First-principles data

Calculations on a (100) slab of TaCo2B4 (Immm, orthorhombic) (film 7.6 angstroms in thickness) with DFT-r2SCAN yield a density of electronic states g(E) within roughly 0.2 eV on either side of the Fermi level of 0.449 states/eV per atom.
Calculations on a sheet of Ca2HgI4 (R-3m) (1 layer) with rVV10 yield a cleaving energy of 0.2 J/m².
With r²SCAN+SOC, we obtain for a (110) slab of Mg4La5Al (P4/mmm, tetragonal) (film 10.9 angstroms in thickness) a work function Φ of 3.1 eV.
Calculations on a neutral Se-on-In antisite defect (Se_In) (next to 3 In and 3 Se) in In3Se2 (R-3m, rhombohedral) (35-site supercell, μ_In at the In-rich limit) with DFT-PBEsol yield an E_form of 1.1 eV.
With DFT-r2SCAN, we obtain for La4Zn4Al3In (Pm, monoclinic) a compression modulus of 56 GPa.
In the lab, CsAgCl2 (Cmcm) shows an optical gap of 4.17 eV (powder, UV-vis spectrum). With DFT-HSE06, we obtain for CsAgCl2 (P4/nmm, tetragonal) a theoretical bandgap of 3.6 eV.
Calculations on a (11-20) slab of BaAgSi (P63/mmc, hexagonal) (film 8.7 angstroms in thickness) with HISS yield a theoretical bandgap of 0.0 eV.
With N12-SX, we obtain for a (100) slab of Sr2TeH2 (I4/mmm, tetragonal) (film 8.2 angstroms in thickness) a theoretical bandgap of 1.3 eV.
With vdW-DF2, we obtain for Ti5Ta (P2/m, monoclinic) a density of electronic states g(E) within roughly 0.4 eV on either side of the Fermi level of 1.726 states/eV per atom.
With r²SCAN+rVV10, we obtain for Cr2Se2ClI (Pmm2, orthorhombic) a formation energy from the elements of -1.0 eV/atom.
Calculations on CaAlGeO4F (C2/c) with PBE0 yield a Hill shear modulus of 67.84 GPa, a Hill Young's modulus EH of 171.7 GPa, a maximum phonon frequency at Γ (simulation cell) of 874.4 cm-1, a ν (Hill average) of 0.265, an aggregate compressional wave velocity VP of 7.253 km s⁻¹ and a polycrystalline shear wave velocity of 4.101 km s⁻¹.
Calculations on W2MoVSe8 (Pmm2, orthorhombic) with HSEsol yield a density of electronic states g(E) within roughly 0.4 eV on either side of the Fermi level of 0.246 states/eV per atom.
Calculations on a (0001) slab of corundum-type Ga2O3 (film 9.0 angstroms in thickness) with DFT-PBEsol yield a valence band maximum below the vacuum level of 6.9 eV.
Calculations on a neutral vacancy on the Sc sublattice (V_Sc) in YScAgCu (P4mm, tetragonal) (32-atom supercell, referenced to the pure elements) with DFT-r2SCAN yield an E_form of 1.4 eV.
Calculations on a neutral Te-on-Ga antisite defect (Te_Ga) in BaGa2Se2Te2 (Cccm, orthorhombic) (42-atom supercell, referenced to the pure elements) with DFT-PBEsol (remark: doubtful) yield an E_form of 2.6 eV.
Calculations on Hf3Pt2NiAl3 (P-62m) with DFT-r2SCAN yield a formation energy from the elements of -1.0 eV/atom.
Calculations on CoPtSi (F-43m) with DFT-PBEsol yield a density of electronic states g(E) within roughly 0.4 eV on either side of the Fermi level of 0.630 states/eV per atom.
Calculations on MgBi2O4 (C2/m, monoclinic) with DFT-PBEsol yield a formation energy from the elements of -1.6 eV/atom.
Calculations on a (110) slab of Pb5SnS6 (P2/m, monoclinic) (film 3.6 angstroms in thickness) with DFT-PBEsol yield a surface formation energy of 0.5 J/m².
Calculations on a (110) slab of Al2CS (I-42d, tetragonal) (film 10.6 angstroms in thickness) with DFT-HSE06 yield a surface formation energy of 1.6 J/m².
With PET-OMAD-S (machine-learned potential), we obtain for CaYTeSe (R3m, rhombohedral) (remark: without LO-TO splitting) a top zone-centre optical mode of 202 cm-1.
With PBEsol+D3, we obtain for a neutral Sn-on-Au antisite defect (Sn_Au) in Na2AuSn3 (P63/mmc, hexagonal) (24-atom supercell, referenced to the pure elements) (remark: doubtful: it includes the strain energy of another functional's geometry) an E_form of 0.8 eV.
With DFT-r2SCAN, we obtain for Hf4Ti8BiSb3 (Cm, monoclinic) a cell volume per atom of 20 A^3/atom.
Calculations on a neutral Cu vacancy in CaCu3Sn4O12 (Im-3) (40-atom cell, from the pure elements) with DFT (LDA) (remark: doubtful: it includes the strain energy of another functional's geometry) yield an E_form of 2.2 eV.